Calculated properties

With PBE+D3(BJ), we obtain for an antimony atom occupying a cadmium lattice site in CsNiCl3-type CsCdBr$_{3}$ (1 in 6) (remark: doubtful: the moment doesn't fit the electron count, so bands are partly filled on this k-mesh) a cell spin magnetic moment of 0.824 μ_B and a largest atomic spin magnetic moment of 0.289 μ_B.
Calculations on a sheet of Ge3 H1 Si1 with DFT-PBEsol yield a valence band maximum below the vacuum level of 4.3 eV.
Calculations on CrReO4 in P-43m with HSE03 yield a calculated widest band gap in the vicinity of the Fermi level of 0.482 eV, a calculated E$_{gap}$ (HOMO-LUMO) of 0.482 eV and a largest atomic spin magnetic moment of 3.937 μ_B. When CrReO4 (C2/m) is measured, the ordered moment is 1.91 μB (for Cr, 2 K, neutron powder diffraction).
Calculations on the (001) monoclinic HfO$_{2}$ surface (7.8 Å film) with DFT-PBE (remark: doubtful: it includes the strain energy of another functional's geometry) yield a surface energy σ of 1.4 J/m².
With DFT-PBEsol, we obtain for Co1 Fe3 Mn4 Ti4 V4 in I4mm a D$_{calc}$ of 7.327 g/cm^3, a mean nearest-neighbour distance of 2.468 Å, an a-axis length of 5.750 Å, a unit-cell parameter c of 11.54 Å, an average distance from Fe to its 14 nearest neighbors of 2.662 Å and an average distance from Co to its 14 nearest neighbors of 2.666 Å.
With BLYP, we obtain for the (100) surface of LaTe2 in Pma2 (20.3 Å film) an E$_{vac}$ − E$_{F}$ of 4.2 eV.
With MACE-MPA-0 (machine-learned potential), we obtain for a neutral indium-on-antimony antisite defect in Ga1 In1 P1 Sb1 in P3m1 (36-atom cell, from the pure elements) an energy of formation of 1.0 eV.
With optB86b-vdW, we obtain for 2H-WTe$_{2}$ a calculated energy gap of 0.8 eV. In the lab, WTe2 (1T' monolayer, Pmn21) shows a band gap of 0.06 eV (monolayer, film, doped, ARPES).